r2SCAN+U predicts that NiSeO4 (Cmcm) has a bulk modulus of 83 GPa. r²SCAN predicts that hexagonal Pt6ZrHf (P63/mmc, no. 194) has a bulk modulus of 246 GPa. r2SCAN+rVV10 predicts that a (100)-oriented surface of orthorhombic Cd2HgTe3 (Imm2, no. 44) has a surface energy of 0.33 J/m². r²SCAN predicts that chalcopyrite copper indium sulfide (I-42d, no. 122) has a magnetic moment of 0.00 μB per atom. r2SCAN+U, with HSE06's ε∞ predicts that perovskite MoCaO3 has a static dielectric constant of 23.1. r²SCAN gives trigonal VTi2C3 (P-3m1, no. 164) a formation energy of -0.84 eV per atom. r2SCANh gives NiO (Fm-3m) a formation energy of -1.48 eV per atom. When NiO (Fm-3m) is measured, the formation enthalpy is -239.7 kJ/mol (298.15 K). r²SCAN gives tetragonal NbHf4C4 (I4/m, no. 87) a calculated band gap of 0.00 eV. r2SCAN+rVV10 predicts that Cd4ZnSe5 (I-4) (temperature: 300) has a lattice thermal conductivity in its best direction at 300 K by the Boltzmann equation in r2SCAN of 4.93 W/(m K), a mean lattice thermal conductivity with one isotope of each element at 300 K by the Boltzmann equation in r2SCAN of 4.70 W/(m K), a share of the heat-carrying phonons' scattering that is by four-phonon collisions at 300 K by the Boltzmann equation in r2SCAN of 24.2 %, a free path beyond which half of the heat is carried at 300 K by the Boltzmann equation in r2SCAN of 148.2 nm, a lattice thermal conductivity along a at 300 K by the Boltzmann equation in r2SCAN of 4.93 W/(m K) and a lattice thermal conductivity along b at 300 K by the Boltzmann equation in r2SCAN of 4.93 W/(m K). r²SCAN predicts that orthorhombic GaTiSi (Cmcm, no. 63) has a formation energy of -0.51 eV per atom. r2SCAN+rVV10 predicts that tetragonal GaMg2AgS4 (I-42m, no. 121) has a bulk modulus of 65 GPa. HSE06+D3 predicts that rhombohedral SnSb2Te4 (R-3m, no. 166) has a calculated least direct gap of 0.22 eV, a density of 6.81 g/cm³ and an energy above competing phases of -1 meV/atom. Measurements on it find a density of 6.493 g/cm³ (trigonal, calculated from lattice parameters). r2SCAN, from the elastic constants predicts that trigonal ZnMgO2 (P3m1, no. 156) has a longitudinal sound speed of a polycrystal of 6.81 km/s, a shear sound speed of a polycrystal of 3.29 km/s and a Debye temperature from the elastic constants of 484 K. HSE06 predicts that Er2Si2O7 (C2/m) (temperature: 300) has a lattice thermal conductivity along c at 300 K by the Boltzmann equation in HSE06 of 9.38 W/(m K). Experiment gives it a thermal conductivity of 4.6 W/(m K) (polycrystal, 295 K, steady-state thermoreflectance). r²SCAN predicts that a (211)-oriented surface of cubic AuNb3 (Pm-3n, no. 223) has a surface energy of 2.25 J/m². r²SCAN gives a (331)-oriented surface of cubic SnPtZr (F-43m, no. 216) (remark: may be polar) a surface energy of 1.94 J/m². r2SCAN+rVV10 gives a (211)-oriented surface of tetragonal barium triselenide (P-421m, no. 113) a surface energy of 0.56 J/m². HSE06 gives orthorhombic AlSm3S6 (Cmc21, no. 36) (remark: 4f levels left out) a calculated least direct gap of 3.04 eV and a calculated band gap with spin-orbit coupling of 3.03 eV. r2SCANh predicts that ilmenite-type silver bismuthate has a density of 8.24 g/cm³ and an energy above competing phases of 66 meV/atom. When AgBiO3 (R-3) is measured, the density is 8.18 g/cm³ (ilmenite-type, 296 K, from unit cell, neutron powder diffraction). r²SCAN predicts that tetragonal AlNi4Y2Si3 (P-4m2, no. 115) has a density of 5.81 g/cm³, an energy above competing phases of -11 meV/atom, a cohesive energy of 5.27 eV/atom and a states at Fermi level of 0.54 per eV per atom. r2SCAN, harmonic gives Ga4TiO8 (C2/m) a lowest optical phonon at Γ (negative if imaginary) by r2SCAN of 68 cm⁻¹, a highest phonon at Γ without the LO shift by r2SCAN of 805 cm⁻¹, a lowest phonon among the waves that double the cell (negative if imaginary) by r2SCAN of 57 cm⁻¹, a most imaginary phonon (negative, or 0 if there is none) by r2SCAN of 0 cm⁻¹, a top of the phonon spectrum by r2SCAN of 813 cm⁻¹ and a mean phonon frequency by r2SCAN of 393 cm⁻¹. r2SCAN+rVV10 gives rhombohedral Sc4GeTe3 (R3m, no. 160) a formation energy of -1.29 eV per atom. r²SCAN gives the (111) surface of C49 TiSi2 (Cmcm) a work function of 4.32 eV. Experimentally, TiSi2 (Fddd) has a work function of 3.95 eV. r²SCAN gives sulvanite copper niobium selenide (P-43m, no. 215) a bulk modulus of 38 GPa. AMSET without the carriers' screening of phonons (r2SCAN's bands fitted to HSE06's, with spin-orbit coupling) predicts that 1T-tin disulfide has a Seebeck coefficient with 10¹⁹ holes per cm³ at 600 K by AMSET of 487 μV/K, a rate at which polar phonons scatter holes in the pure crystal at 600 K of 254.4 per ps, a share of polar phonons in the pure crystal's scattering of holes at 600 K of 83 % and a conductivity with 10¹⁹ holes per cm³ at 600 K by AMSET of 8 S/cm. r2SCAN+U gives Ca(VO)2(PO4)2 (Fdd2) a density of 3.63 g/cm³ and an energy above competing phases of -18 meV/atom. HSE06 gives rhombohedral ZnLaPO (R-3m, no. 166) a lattice thermal conductivity along a at 300 K by the Boltzmann equation in HSE06 of 10.00 W/(m K), a lattice thermal conductivity along b at 300 K by the Boltzmann equation in HSE06 of 10.00 W/(m K), a lattice thermal conductivity along c at 300 K by the Boltzmann equation in HSE06 of 6.18 W/(m K), a free path beyond which half of the heat is carried at 300 K by the Boltzmann equation in HSE06 of 87.5 nm, a mean lattice thermal conductivity with one isotope of each element at 300 K by the Boltzmann equation in HSE06 of 8.89 W/(m K) and a share of the heat-carrying phonons' scattering that is by four-phonon collisions at 300 K by the Boltzmann equation in HSE06 of 5.0 %. r²SCAN predicts that a (10-12)-oriented surface of hexagonal Zr2GeTe (P63/mmc, no. 194) has a surface energy of 1.25 J/m². r2SCAN+rVV10 gives the (100) surface of LiTi2S4 (C2/m) a work function of 3.21 eV. HSE06 predicts that orthorhombic MnBiCa2O6 (Cmc21, no. 36) has a free path beyond which half of the heat is carried at 300 K by the Boltzmann equation in HSE06 of 16.8 nm and a share of the heat-carrying phonons' scattering that is by four-phonon collisions at 300 K by the Boltzmann equation in HSE06 of 16.0 %. r²SCAN gives orthorhombic SnPd4Sb3 (Imm2, no. 44) a volume of 20.4 Å³ per atom. r2SCAN+U predicts that hexagonal Fe4Mn2BaO11 (P63/mmc, no. 194) has a calculated least direct gap of 1.66 eV.